Computed values

Crystal & Space group & Case & observed & Functional & Remark & Mean atomic volume [Å3/atom] \\
\hline
ordered TiTa$_{0.5}$Nb$_{1.5}$ & Cmmm & - & - & r²SCAN & - & 17.7 \\
InGaAl2AsPSb2 & P1 & - & - & LDA & - & 25.7 \\
CsOsF$_6$ & R$\bar{3}$ & +3% axial strain in the [1$\bar{1}$00] direction & - & HSE & doubtful: two programs disagree under PBEsol & 20.0 \\
CrWSi4 & F222 & - & - & HSEsol & - & 12.3 \\
Pb$_3$Sn$_2$SeTe$_4$ & I4mm & -1.2% axial strain in the [100] direction & - & r²SCAN & - & 33.0 \\
Na$_3$AlAs$_2$ & Ibam & - & - & LDA & - & 22.8 \\
HfZrSnC & P6$_3$mc & - & - & GGA-PBEsol & - & 17.3 \\
SiC & P4$_2$/mnm & - & SiC (R3m): volume = 10.33 Å³/atom (diffraction) & GGA-PBEsol & - & 10.8 \\
SrGa$_4$S$_7$ & C2/c & - & - & vdW-DF2 & - & 26.5 \\
EuC$_2$ & I4/mmm & - & EuC2 (C2/c): volume = 18.70 Å³/atom (298 K, diffraction) & HSE12 & - & 18.5 \\
ordered Cd$_{0.2}$Zn$_{0.8}$Te & P3m1 & +2% (0001) biaxial strain & - & r2SCAN+rVV10 & - & 30.2 \\
Mg$_3$IrGa$_3$Ge$_2$ & P$\bar{6}$2m & - & - & r²SCAN & - & 17.5 \\
Zr$_4$CN & Cmmm & - & - & GGA-PBEsol & - & 16.2 \\
MnGa2S2Se2 & P1 & - & - & r2SCAN+rVV10 & - & 23.0 \\
Ti$_3$Pd$_5$ & P4/mmm & -1.6% (110) biaxial strain & - & HSE & - & 15.0 \\
MgPtPdSi & F-43m & - & - & r2SCAN+SOC & - & 14.4 \\
ordered In$_{0.25}$Ga$_{0.75}$As$_{0.75}$Sb$_{0.25}$ & P3m1 & - & - & LDA & - & 24.9 \\
Ga$_3$Al$_2$P$_4$N & R3m & - & - & r2SCAN+rVV10 & - & 18.4 \\
Ca$_2$Au & Cmce & -0.5% axial strain in the [100] direction & - & HSE & - & 34.6 \\
Cu$_7$Te & Fm$\bar{3}$m & - & - & r²SCAN & - & 13.1 \\
NaS & Immm & - & NaS (R-3m): volume = 26.23 Å³/atom (diffraction) & SCAN+rVV10 & - & 22.5 \\
ScMn2Si2 & I4/mmm & - & - & r²SCAN & doubtful & 14.7 \\
Sc$_3$Sb$_2$Se & Immm & - & - & r2SCAN+SOC & - & 23.8 \\
Bi$_3$AlGa$_3$N & No. 25 & - & - & HSEsol & - & 23.1 \\